| Crystal | Space group | System | Functional | Remark | Result | observed |
|---|---|---|---|---|---|---|
| zinc blende CdS | - | -1.5% uniaxial strain along [001] | B3LYP | - | calculated minimum direct energy gap 2.341 eV | unstrained CdS (sphalerite, F-43m): band gap = 2.42 eV (298 K) |
| orthorhombic Hf3Zr | Pmm2 | +2.4% biaxial strain in the (010) plane | WC | - | density of electronic states g(E) within roughly 0.2 eV on either side of the Fermi level 0.809 states/eV per atom; mean Fermi velocity ⟨vF⟩ 3.432 10⁵ m/s | - |
| monoclinic AlInO3 | C2/m | +4.5% uniaxial strain along [001] | PBEsol | - | unit-cell parameter a 12.66 angstrom; b lattice parameter 3.153 angstrom; c-axis length 6.191 angstrom; density 5.240 g/cc; mean nearest-neighbor separation 1.862 angstrom; min. Al–1NN distance 1.779 angstrom | - |
| In2TeP | P4mm | at 1 GPa | PBEsol | - | density of electronic states g(E) within roughly 0.4 eV on either side of the Fermi level 0.197 states/eV per atom | - |
| tetragonal CuW | P4/mmm | -3% biaxial strain in the (001) plane | rev-vdW-DF2 | without LO-TO splitting | highest Γ-point phonon frequency 233 cm⁻¹ | - |
| LiInO2 | I41/amd | +1.2% biaxial strain in the (001) plane | PBEsol | - | electron effective mass 0.30 m_e | - |
| orthorhombic CN2Ti3 | Immm | - | PBE | - | density of electronic states g(E) within roughly 0.2 eV on either side of the Fermi level 0.370 states/eV per atom; direction-averaged Drude plasma frequency 6.059 eV; ⟨ρλ⟩ (orientational average) 8.376 10⁻¹⁶ Ω m² | - |
| PbSi7 | I-42m | - | PBE | - | bulk modulus K 75 GPa | - |
| Ru2Ni | Fm-3m | - | MACE-MPA-0 (machine-learned potential) | without LO-TO splitting | highest Γ-point phonon frequency 244 cm⁻¹ | - |
| monoclinic BaN2 | C2/c | - | PET-OMat-S (machine-learned potential) | - | mean atomic volume 19.4 Å³ per atom | volume = 18.37 Å³/atom (295 K, diffraction) |
| CdCl2 | - | two-dimensional crystal, +1% biaxial strain in its plane | HSE06 | - | calculated minimum direct energy gap 5.500 eV | - |
| tetragonal AlGaNi2 | P4/mmm | +2% biaxial strain in the (110) plane | LDA | - | mean atomic volume 11.5 Å³ per atom | - |
| AlSe | - | two-dimensional crystal, +0.75% uniaxial strain along a shortest lattice vector | LDA | - | calculated VBM–CBM gap 1.59 eV | - |
| Zn8S7Se | P3m1 | +0.75% biaxial strain in the (0001) plane | PBEsol | - | calculated minimum direct energy gap 1.629 eV | - |
| hexagonal AlB5N6 | P-6m2 | - | PET-OMAD-S (machine-learned potential) | doubtful: it includes the strain energy of another functional's geometry | ΔHf -0.81 eV/atom | - |
| rhombohedral AlLiO2 | R-3m | - | PBEsol+D3 | doubtful: the cell is unstable against strain in DFT | elastic stiffness constant C11 291.5 GPa; elastic stiffness constant C12 65.02 GPa; elastic stiffness constant C13 23.16 GPa; elastic stiffness constant C33 420.8 GPa; elastic stiffness constant C44 -56.91 GPa | - |
| CdI2-type NiO2 | - | -1% biaxial strain in the (0001) plane | r2SCAN | - | calculated minimum direct energy gap 1.495 eV | - |
| stishovite (O2Si) | P42/mnm | - | PBE | - | mean atomic volume 8.1 Å³ per atom | volume = 7.77 Å³/atom (diffraction) |
| Heusler MnNi2Sn | Fm-3m | +2% uniaxial strain along [110], other dimensions held | PBEsol | - | density of electronic states g(E) within roughly 0.2 eV on either side of the Fermi level 0.656 states/eV per atom; mean Fermi velocity ⟨vF⟩ 4.416 10⁵ m/s; spin polarization P close to the Fermi level -27.30 %; maximum spin magnetic moment on a single atom 3.509 μB; strain energy per atom 3.771 meV atom⁻¹; stress along the uniaxial loading direction (positive for tension) 4.695 GPa | - |
| rhombohedral CHfN4Zr4 | R3m | - | PET-MAD-S 1.6 (machine-learned potential) | without LO-TO splitting | highest Γ-point phonon frequency 551 cm⁻¹ | - |
| orthorhombic N2VW | Pmn21 | - | rev-vdW-DF2 | - | density of electronic states g(E) within roughly 0.2 eV on either side of the Fermi level 0.698 states/eV per atom | - |
| monoclinic In3N8V3 | Pm | +2.4% biaxial strain in the (001) plane | LDA | - | electron effective mass 1.16 m_e | - |
| monoclinic HfN7Ti6 | C2/m | -0.8% uniaxial strain along [001] | SevenNet-0 (machine-learned potential) | - | strain energy per atom 0.447 meV atom⁻¹; stress along the uniaxial loading direction (positive for tension) -1.785 GPa | - |
| rhombohedral AsLi2NbO6 | R3 | - | PBEsol | - | calculated VBM–CBM gap 2.94 eV | - |